- Cr3Hf2N5 (space group I4/mmm, No. 139): PET-OMat-S (machine-learned potential) (remark: not the ground state) ΔEf -1.0 eV per atom
- BiSbTe3 (space group P2/m, No. 10): PET-OMAD-S+D3(BJ) (machine-learned potential) ΔEf -0.2 eV per atom
- ice XI (H2O): PBE+D3(BJ) ΔEf -1.1 eV per atom [experiment: H2O (ice I (hexagonal), P63/mmc): formation enthalpy = -292.72 kJ/mol (273 K)]
- Sc2OSeTe (space group R3m, No. 160): PBE+D3(BJ) ΔEf -2.0 eV per atom
- TlSe-type InTlSe2: PBEsol ΔEf -0.5 eV per atom
- Ag2BC2 (space group I4/mmm, No. 139): PBE ΔEf 1.2 eV per atom
- tetragonal WO3 (space group P4/ncc, No. 130): PBEsol ΔEf -2.2 eV per atom [experiment: WO3 (P21/c): formation enthalpy = -842.9 kJ/mol]
- HfSi3O8 (space group C2/m, No. 12): PBEsol ΔEf -2.9 eV per atom
- MoCr4Ge3 (space group I4/mcm, No. 140): PBE ΔEf 0.0 eV per atom
- VAsO5 (space group P21/c, No. 14): PBE+U ΔEf -1.9 eV per atom
- Sn2CuAg (space group Pnnm, No. 58): RPBE ΔEf 0.0 eV per atom
- ScInN2 (space group P4/mmm): LDA ΔEf -1.3 eV per atom
- SnPbSTe (space group P4/mmm, No. 123): LDA ΔEf -0.4 eV per atom
- BiK4PO5 (space group Amm2, No. 38): MACE-MPA-0 (machine-learned potential) ΔEf -1.6 eV per atom
- ordered Mg0.6Cd0.4O (space group R-3m, No. 166): MACE-MPA-0 (machine-learned potential) ΔEf -2.1 eV per atom
- ordered SnZr0.5Ti0.5O3 (space group P4mm, No. 99): MACE-MPA-0 (machine-learned potential) (remark: doubtful: it relaxed to a cell whose proportions differ from the given one's by over 8%) ΔEf -2.5 eV per atom
- WVGeSi3 (space group Amm2, No. 38): PBEsol ΔEf -0.4 eV per atom
- Mg3Zn5O8 (space group Cm): PBE ΔEf -1.9 eV per atom
- NbPt3S4Se4 (space group P2/m): PBE (remark: doubtful: it includes the strain energy of another functional's geometry) ΔEf -0.4 eV per atom
- AgTe (space group F-43m): PW91 (remark: doubtful: it includes the strain energy of another functional's geometry) ΔEf 0.1 eV per atom
- SnSSe (space group Cm, No. 8), 50% unlike-species pairs, Cm ordering: SevenNet-l3i5+D3(BJ) (machine-learned potential) ΔEf -0.4 eV per atom
- AlCuAgRh (space group F-43m, No. 216): PBEsol ΔEf -0.2 eV per atom
- BiSbSe3 (space group Immm): PBEsol ΔEf -0.1 eV per atom
- RuVCN (space group P63mc): SevenNet-l3i5 (machine-learned potential) ΔEf -0.1 eV per atom
- NbW2MoO8 (space group Cmmm): PBE ΔEf -2.1 eV per atom
- TlMn3Te3 (space group P63/m, No. 176): PBEsol ΔEf -0.2 eV per atom
- Pt6FeMn (space group P4/mmm, No. 123): SevenNet-0 (machine-learned potential) ΔEf -0.2 eV per atom
- B2 RuNb: rev-vdW-DF2 ΔEf -0.2 eV per atom
- Li2HSeCl (space group Imma): PBE ΔEf -1.1 eV per atom
- Cu3AgO2 (space group R-3m, No. 166): PBE ΔEf -0.3 eV per atom
- GeGa2Sb2Te7 (space group P3m1, No. 156): PBE (remark: doubtful: it includes the strain energy of another functional's geometry) ΔEf -0.1 eV per atom
- ordered Sn0.5Ge0.5Se0.5Te0.25S0.25 (space group Pm, No. 6): rVV10 ΔEf -0.3 eV per atom